Q: What does r²SCAN+rVV10 give for hexagonal WS<sub>2</sub> (P-6m2, no. 187) (at 3 GPa)?
A: The hole mass (harmonic mean over directions) is 0.790 m_e.
Experimentally, WS2 (single-layer 2H, P63/mmc) has a hole mass of 0.45 m_e (monolayer, doped, 85 K, ARPES).

Task: estimate the DFT (LDA) result for InAlP2 (P-4m2) (at 2 GPa).
Answer: hole mass (harmonic mean over directions) 0.251 m_e

Q: What does EV93 give for Na2H4GaO4Cl (P4/nmm) (remark: doubtful)?
A: The hole mass (harmonic mean over directions) is 4.763 m_e.

Q: What does SCAN give for tetragonal AgNaIn<sub>2</sub>Te<sub>4</sub> (I-42m, no. 121)?
A: The hole mass (harmonic mean over directions) is 0.252 m_e.

Task: estimate the r²SCAN+D3(BJ) result for monoclinic C<sub>4</sub>H<sub>8</sub>Cl<sub>2</sub>N<sub>8</sub>Zn (P2<sub>1</sub>/c, no. 14) (at 1.5 GPa) (remark: doubtful).
Answer: hole mass (harmonic mean over directions) 6.291 m_e

Task: estimate the AM05 result for trigonal Ca<sub>2</sub>TeF<sub>2</sub> (P-3m1, no. 164) (remark: doubtful).
Answer: hole mass (harmonic mean over directions) 0.605 m_e

Q: What does DFT (LDA) give for hexagonal RbScS<sub>2</sub> (P6<sub>3</sub>/mmc, no. 194)?
A: The hole mass (harmonic mean over directions) is 0.542 m_e.

Q: What does DFT-r2SCAN give for oxide argyrodite Li<sub>6</sub>PO<sub>5</sub>Br (+1.5% biaxial strain in the (001) plane) (remark: doubtful)?
A: The hole mass (harmonic mean over directions) is 2.779 m_e.